First-principles data

Compound & Space group & System & Theory & Remark & Result & experimental value \\
\hline
Ru$_7$Al & Fm-3m & +4.5% shear, axes [110] and [001] & N12 & - & calculated E$_{gap}$ 0.00 eV & - \\
MnNi2Li & Fm-3m & on the lattice of MnPd2Li & DFT-PBEsol & - & calculated E$_{gap}$ 0.00 eV & - \\
V$_2$IrNi$_2$Si$_4$ & P3m1 & - & DFT (LDA) & - & net magnetization 0.14 μB per atom & - \\
TiBi2FeO6 & R-3 & +3% biaxial strain in the (0001) plane & DFT-r2SCAN & doubtful & energy difference ΔE with respect to the unstrained lattice 19.36 meV/atom & - \\
LaBiO4 & C2/c & - & DFT-r2SCAN & - & atomic volume 14.9 A^3/atom & - \\
NiWSe$_4$ & P2/c & uniaxial [100] strain of +0.75% & SevenNet-l3i5 (machine-learned potential) & - & atomic volume 19.3 A^3/atom & - \\
SrCF & C2/m & -3% isotropic strain within the (001) plane & DFT-HSE06 & - & atomic volume 17.3 A^3/atom & - \\
AlCo$_2$Cu$_5$ & C2/m & - & PET-OMat-S (machine-learned potential) & without LO-TO splitting & highest optical phonon frequency at Γ 318 1/cm & - \\
tetrachlorosilane & I-43m & at 0.5 GPa & r²SCAN+D4 & - & calculated minimum direct band gap 6.436 eV & - \\
La$_3$YIn$_4$ & P4/mmm & - & PET-OMat-S (machine-learned potential) & - & formation energy per atom -0.52 eV atom⁻¹ & - \\
stannous oxalate & C2/c & -0.5% isotropic strain within the (001) plane & vdW-DF-cx & doubtful & conduction-band effective mass 3.75 m0 & - \\
Zr$_3$AlN & Cmcm & - & DFT-r2SCAN & - & unit-cell edge length a 3.372 Å; cell length b 11.55 Å; lattice constant c 8.987 Å; ρ 5.973 g/cc; average distance from each atom to its closest neighbor 2.395 Å; shortest center-to-vertex distance in the Zr coordination polyhedron 2.264 Å & a = 3.369, b = 11.498, c = 8.982 Å (single crystal, single-crystal X-ray diffraction, on the paper's own axes) \\